First-principles data

C4Cl4S3 (space group P-1), +1.5% biaxial strain in the (001) plane
functional: HSE06+D3
theoretical band gap: 3.24 eV

ordered Bi2S1.5Te1.5 (space group Cm)
functional: HSE03
theoretical band gap: 0.62 eV
measured: Bi2S1.5Te1.5 (alloy, R-3m): band gap = 0.2 eV (ARPES at 10-80 K)

LaLuAl2O6 (space group P-3m1), at 5 GPa
functional: DFT (LDA)
theoretical band gap: 3.38 eV

Pb2NiO3F (space group P4/nmm)
functional: hybrid DFT (HSE06)
theoretical band gap: 0.00 eV